Calculated properties

Formula, Space group, Case, experiment, Method, Remark, Result
Ba4HgPb2, "R-3m, #166", -, -, SevenNet-l3i5 (machine-learned potential), -, elastic constant C44 8.87 GPa; isotropic Poisson ratio (VRH) 0.315; longitudinal wave speed c_L in a polycrystal 2.355 km/s; polycrystalline shear wave velocity 1.224 km/s; elastic Debye temperature θ_D 115.0 K
MgPbSe2, "P4/mmm, #123", -, -, PBEsol, -, elastic constant C44 21.36 GPa; isotropic Poisson ratio (VRH) 0.260; longitudinal wave speed c_L in a polycrystal 3.938 km/s; polycrystalline shear wave velocity 2.242 km/s; elastic Debye temperature θ_D 253.8 K
CuPd5Cd2, "I4/mmm, #139", -, -, SevenNet-l3i5 (machine-learned potential), -, elastic constant C44 72.69 GPa; isotropic Poisson ratio (VRH) 0.371; longitudinal wave speed c_L in a polycrystal 4.165 km/s; polycrystalline shear wave velocity 1.884 km/s; elastic Debye temperature θ_D 250.6 K
MgHg5S3Te3, "P3m1, #156", -, -, MACE-MPA-0 (machine-learned potential), -, elastic constant C44 12.16 GPa; isotropic Poisson ratio (VRH) 0.342; longitudinal wave speed c_L in a polycrystal 2.964 km/s; polycrystalline shear wave velocity 1.453 km/s; elastic Debye temperature θ_D 153.5 K
niobium carbide (NbC), "Fm-3m, #225", using the HfC cell parameters, "unstrained NbC (Fm-3m): Debye temperature = 761 K (calorimetric, per gram-atom of alloy, low-temperature heat capacity); unstrained NbC (fcc, Fm-3m): Poisson's ratio = 0.21; unstrained NbC (rock salt, Fm-3m): C44 = 150 GPa (single crystal)", LDA, -, elastic constant C44 155.7 GPa; isotropic Poisson ratio (VRH) 0.200; longitudinal wave speed c_L in a polycrystal 7.947 km/s; polycrystalline shear wave velocity 4.869 km/s; elastic Debye temperature θ_D 699.1 K
CoAu3, "Pm-3m, #221", using the CoPt3 cell parameters, -, HSE06, "doubtful: the run may have ended in a false, metastable or unconverged electronic or spin state", elastic constant C44 1.06 GPa; maximum spin magnetic moment on a single atom 2.529 μB
BaRa2Sc3Si3H3, "R3, #146", -, -, PET-MAD-S 1.6 (machine-learned potential), -, elastic constant C44 23.51 GPa; isotropic Poisson ratio (VRH) 0.299; longitudinal wave speed c_L in a polycrystal 3.740 km/s; polycrystalline shear wave velocity 2.002 km/s; elastic Debye temperature θ_D 225.4 K
Y3MnAl3Sn2, "P-62m, #189", -, -, MACE-MPA-0 (machine-learned potential), -, elastic constant C44 61.72 GPa; isotropic Poisson ratio (VRH) 0.255; longitudinal wave speed c_L in a polycrystal 4.987 km/s; polycrystalline shear wave velocity 2.860 km/s; elastic Debye temperature θ_D 336.9 K
Mg3SSe2, "P3m1, #156", -, -, PET-OMAD-S (machine-learned potential), -, elastic constant C44 11.81 GPa; isotropic Poisson ratio (VRH) 0.379; longitudinal wave speed c_L in a polycrystal 4.727 km/s; polycrystalline shear wave velocity 2.085 km/s; elastic Debye temperature θ_D 239.9 K
K2ScH5, P4/mmm, on the lattice of K2AlH5, -, PET-OMat-S (machine-learned potential), -, elastic constant C44 14.79 GPa; isotropic Poisson ratio (VRH) 0.323; longitudinal wave speed c_L in a polycrystal 5.130 km/s; polycrystalline shear wave velocity 2.624 km/s; elastic Debye temperature θ_D 348.2 K
RbInAsH, "P6_3mc, #186", -, -, MACE-MPA-0+D3(BJ) (machine-learned potential), -, elastic constant C44 18.71 GPa; isotropic Poisson ratio (VRH) 0.262; longitudinal wave speed c_L in a polycrystal 3.435 km/s; polycrystalline shear wave velocity 1.952 km/s; elastic Debye temperature θ_D 218.0 K
Cs2RbVOF5, "I4mm, #107", -, -, PET-OMat-S (machine-learned potential), -, elastic constant C44 10.21 GPa; isotropic Poisson ratio (VRH) 0.300; longitudinal wave speed c_L in a polycrystal 3.481 km/s; polycrystalline shear wave velocity 1.861 km/s; elastic Debye temperature θ_D 226.1 K
LaNiSn, "P6_3/mmc, #194", -, -, PET-OMat-S (machine-learned potential), -, elastic constant C44 27.67 GPa; isotropic Poisson ratio (VRH) 0.422
Pd3CuSn2Sb6, "R-3, #148", -, -, MACE-MPA-0 (machine-learned potential), -, elastic constant C44 15.73 GPa; isotropic Poisson ratio (VRH) 0.401; longitudinal wave speed c_L in a polycrystal 3.374 km/s; polycrystalline shear wave velocity 1.371 km/s; elastic Debye temperature θ_D 161.3 K
ordered Ga0.5Al0.5P0.5Sb0.5, "P-4m2, #115", -, -, PET-OMAD-S (machine-learned potential), -, elastic constant C44 43.02 GPa; isotropic Poisson ratio (VRH) 0.273; Vickers hardness predicted by an empirical model 5.098 GPa; longitudinal wave speed c_L in a polycrystal 5.031 km/s; polycrystalline shear wave velocity 2.810 km/s; elastic Debye temperature θ_D 321.9 K
Sr3Bi2Se6, "R-3m, #166", -, -, MACE-MPA-0+D3(BJ) (machine-learned potential), -, elastic constant C44 27.99 GPa; isotropic Poisson ratio (VRH) 0.268
Sr2RhNiSi2, "P-4m2, #115", -, -, SevenNet-l3i5 (machine-learned potential), -, elastic constant C44 10.38 GPa; isotropic Poisson ratio (VRH) 0.236; longitudinal wave speed c_L in a polycrystal 3.269 km/s; polycrystalline shear wave velocity 1.922 km/s; elastic Debye temperature θ_D 217.9 K
SrCoCuZn, "R3m, #160", -, -, MACE-MPA-0 (machine-learned potential), -, elastic constant C44 15.53 GPa; isotropic Poisson ratio (VRH) 0.259; longitudinal wave speed c_L in a polycrystal 4.009 km/s; polycrystalline shear wave velocity 2.286 km/s; elastic Debye temperature θ_D 275.2 K
niobium phosphide (NbP), "I4_1md, #109", -, "C44 = 109 GPa (tetragonal non-centrosymmetric, single crystal, 77 K, ultrasound pulse-echo)", SevenNet-l3i5 (machine-learned potential), -, elastic constant C44 100.1 GPa; isotropic Poisson ratio (VRH) 0.278; longitudinal wave speed c_L in a polycrystal 7.162 km/s; polycrystalline shear wave velocity 3.970 km/s; elastic Debye temperature θ_D 521.2 K
rock-salt aluminum phosphide, "Fm-3m, #225", -, AlP (F-43m): Debye temperature = 687 K (300 K), BLYP, -, elastic constant C44 39.49 GPa; isotropic Poisson ratio (VRH) 0.276; longitudinal wave speed c_L in a polycrystal 7.002 km/s; polycrystalline shear wave velocity 3.896 km/s; elastic Debye temperature θ_D 496.7 K
Sc2Co4SnGe, P4/nmm, on the lattice of Sc2Ir4SnGe, -, PET-OMat-S (machine-learned potential), -, elastic constant C44 39.79 GPa; isotropic Poisson ratio (VRH) 0.285; longitudinal wave speed c_L in a polycrystal 4.192 km/s; polycrystalline shear wave velocity 2.299 km/s; elastic Debye temperature θ_D 301.7 K
zinc metastannate (ZnSnO3), "R32, #155", -, -, SevenNet-l3i5 (machine-learned potential), -, elastic constant C44 44.95 GPa; isotropic Poisson ratio (VRH) 0.355; longitudinal wave speed c_L in a polycrystal 5.772 km/s; polycrystalline shear wave velocity 2.738 km/s; elastic Debye temperature θ_D 401.5 K
CdH12TeO9, R3, -, -, MACE-MPA-0 (machine-learned potential), -, elastic constant C44 11.14 GPa; isotropic Poisson ratio (VRH) 0.273; longitudinal wave speed c_L in a polycrystal 4.089 km/s; polycrystalline shear wave velocity 2.285 km/s; elastic Debye temperature θ_D 353.7 K
HfTa2WC3, R3m, -, -, PET-OMat-S (machine-learned potential), -, elastic constant C44 113.4 GPa; isotropic Poisson ratio (VRH) 0.269; longitudinal wave speed c_L in a polycrystal 5.602 km/s; polycrystalline shear wave velocity 3.150 km/s; elastic Debye temperature θ_D 449.4 K
ordered Cd0.125Hg0.875S0.75Se0.25, "P3m1, #156", -, -, Stillinger-Weber (force field), -, elastic constant C44 21.74 GPa; isotropic Poisson ratio (VRH) 0.329; longitudinal wave speed c_L in a polycrystal 3.565 km/s; polycrystalline shear wave velocity 1.801 km/s; elastic Debye temperature θ_D 203.4 K
ordered Cs0.5K0.5ZnBi, "P-3m1, #164", -, -, BLYP, -, elastic constant C44 8.41 GPa; isotropic Poisson ratio (VRH) 0.259; longitudinal wave speed c_L in a polycrystal 2.674 km/s; polycrystalline shear wave velocity 1.526 km/s; elastic Debye temperature θ_D 149.2 K
ordered InAs0.25Sb0.75, "I-42m, #121", -, -, SOGGA, -, elastic constant C44 28.84 GPa; isotropic Poisson ratio (VRH) 0.301; Vickers hardness predicted by an empirical model 3.278 GPa; longitudinal wave speed c_L in a polycrystal 3.646 km/s; polycrystalline shear wave velocity 1.946 km/s; elastic Debye temperature θ_D 202.7 K
Sc3Al, "Pm-3m, #221", -, -, HSE06, -, elastic constant C44 55.08 GPa; isotropic Poisson ratio (VRH) 0.227; longitudinal wave speed c_L in a polycrystal 6.408 km/s; polycrystalline shear wave velocity 3.808 km/s; elastic Debye temperature θ_D 448.0 K
Pt5Ag3, R-3m, -, -, MACE-MPA-0 (machine-learned potential), -, elastic constant C44 38.09 GPa; isotropic Poisson ratio (VRH) 0.361; longitudinal wave speed c_L in a polycrystal 3.914 km/s; polycrystalline shear wave velocity 1.826 km/s; elastic Debye temperature θ_D 242.2 K
Mg5Pd4Pt, "P4/mmm, #123", -, -, MACE-MPA-0 (machine-learned potential), doubtful: it relaxed to a cell whose proportions differ from the given one's by over 8%, elastic constant C44 59.16 GPa; isotropic Poisson ratio (VRH) 0.346
KInBa2Br6, "R3, #146", -, -, PET-OMAD-S (machine-learned potential), -, elastic constant C44 3.85 GPa; isotropic Poisson ratio (VRH) 0.397; longitudinal wave speed c_L in a polycrystal 2.226 km/s; polycrystalline shear wave velocity 0.920 km/s; elastic Debye temperature θ_D 89.98 K
Sc2FeVO6, "R3, #146", -, -, MACE-MPA-0 (machine-learned potential), -, elastic constant C44 66.18 GPa; isotropic Poisson ratio (VRH) 0.327; longitudinal wave speed c_L in a polycrystal 7.655 km/s; polycrystalline shear wave velocity 3.882 km/s; elastic Debye temperature θ_D 576.5 K